{"formula": "trigonal C1 Ta1 V1", "sg": "P3m1", "case": "neutral vanadium antisite on the Ta site, 27-atom simulation cell", "xc": "LDA", "mean density of states in a window of roughly ±0.4 eV centred on EF [states/eV per atom]": 0.561}
{"formula": "Pd1 Sn4", "case": "(110)-cut slab, approximately 8 Å thick, with Ge on the outermost Sn sites", "xc": "GGA-PBEsol", "nearest-neighbor distance averaged over all atoms [Å]": 2.677, "separation of the outermost nuclei along the surface normal [Å]": 6.827, "first-neighbor distance from a substitutional site to the film's host atoms [Å]": 2.604}
{"formula": "PtCoO2", "sg": "R-3m", "xc": "r²SCAN+rVV10", "remark": "doubtful: it includes the strain energy of another functional's geometry", "formation enthalpy [eV atom⁻¹]": -1.14}
{"formula": "trigonal Al1 Ge2 Sb1 Se5", "sg": "P3m1", "case": "2D sheet, layer number N = 1", "xc": "GGA-PBEsol", "remark": "doubtful", "E_vac − E_CBM [eV]": 3.85}
{"formula": "pyrite-type SiP2", "sg": "Pa-3", "case": "(001) surface, 8.5 Å thick film", "xc": "optB88-vdW", "work function φ [eV]": 5.13}
{"formula": "hexagonal Co1 In1 Sb1 Zr6", "sg": "P-62m", "xc": "GGA-PBEsol", "theoretical VBM–CBM gap [eV]": 0.00}
{"formula": "tetragonal Co1 Hf1 Ni1 Si2", "sg": "I-4m2", "case": "(100) surface, 3.7 Å thick film", "xc": "GGA-PBEsol", "work function φ [eV]": 4.46}
{"formula": "tetragonal Br1 H1 Sr1", "sg": "P4/nmm", "case": "neutral Br vacancy defect, 24-atom simulation cell", "xc": "r²SCAN", "net spin magnetisation per cell [μ_B]": 0.999, "highest spin magnetic moment among all atomic sites [μ_B]": 0.027}
{"formula": "tetragonal Se2 Sn1", "sg": "I-42d", "case": "(110) surface, 22.3 Å thick film", "xc": "HSE06@PBE", "E_vac − E_CBM [eV]": 4.83, "lab value": "Se2 Sn1 (P-3m1): electron affinity 5.18 eV (n-type)"}
{"formula": "trigonal Al1 C1 Ta1 Ti1", "sg": "P-3m1", "case": "(11-20) surface, 7.7 Å thick film", "xc": "GGA-PBE", "theoretical VBM–CBM gap [eV]": 0.00}
{"formula": "Ge-I", "case": "(001) surface, slab thickness 11.5 Å, H-passivated", "xc": "HSE", "E_vac − E_CBM [eV]": 3.52}
{"formula": "monoclinic H1 K1 S1", "sg": "P21/m", "case": "(100) surface, 8.4 Å thick film", "xc": "HSE", "E_vac − E_CBM [eV]": 1.17}
{"formula": "NiHI", "sg": "P63/mmc", "case": "(11-20) surface, 4.4 Å film", "xc": "vdW-DF", "work function φ [eV]": 5.01}
{"formula": "CuPt-ordered InAlP2", "sg": "R3m", "case": "(11-20) surface, 4.0 Å film", "xc": "GGA-PBEsol", "surface energy per unit area [J/m2]": 0.65}
{"formula": "orthorhombic C1 Hf1 N2 Ti2", "sg": "Imm2", "xc": "GGA-PBEsol", "mean density of states in a window of roughly ±0.4 eV centred on EF [states/eV per atom]": 0.337}
{"formula": "orthorhombic Al2 Cu1 Mg1", "sg": "Cmcm", "case": "(001) surface, 7.1 Å thick film", "xc": "PW91", "work function φ [eV]": 3.96}
{"formula": "Fe2B", "sg": "I4/mcm", "case": "C substituting for B, 12.5% C", "xc": "GGA-PBEsol", "lattice parameter a [Å]": 4.961, "length of lattice vector c [Å]": 4.180, "avg. dopant–NN distance (10 neighbors) [Å]": 2.116, "volumetric strain based on volume per atom [%]": -0.394}
{"formula": "rhombohedral Lu3 N5 Sc2", "sg": "R-3m", "xc": "GGA-PBE", "lattice parameter a [Å]": 3.298, "length of lattice vector c [Å]": 40.34}
{"formula": "monoclinic Cr1 Li1 O2", "sg": "C2/m", "xc": "r²SCAN", "theoretical maximum bandgap in the neighbourhood of the Fermi energy [eV]": 2.679, "theoretical energy gap between occupied and unoccupied states [eV]": 2.679}
{"formula": "HfN", "sg": "P63/mmc", "case": "(10-10) surface, 10.9 Å film", "xc": "GGA-PBE", "nearest-neighbor distance averaged over all atoms [Å]": 2.228, "height difference between the highest and lowest nuclei in the film [Å]": 9.566, "minimum nearest-neighbour distance [Å]": 2.181}
{"formula": "monoclinic Co1 Cu1 N4 Sr4", "sg": "C2/m", "case": "(100) surface, 18.6 Å thick film", "xc": "GGA-PBE", "remark": "doubtful: it includes the strain energy of another functional's geometry", "surface energy per unit area [J/m2]": 0.69}
{"formula": "orthorhombic I1 In1", "sg": "Cmcm", "case": "2D sheet, 2 ML", "xc": "LDA", "theoretical Eg (direct) [eV]": 1.692}
{"formula": "LaB6", "sg": "Pm-3m", "xc": "GGA-PBEsol", "cell volume per atom [Å³/atom]": 10.1, "lab value": "volume 10.26 Å³/atom (diffraction)"}
{"formula": "rhombohedral Mg1 O2 Zn1", "sg": "R3m", "case": "(11-20) surface, 4.9 Å thick film", "xc": "GGA-PBE", "remark": "doubtful: it includes the strain energy of another functional's geometry", "surface energy per unit area [J/m2]": 1.15}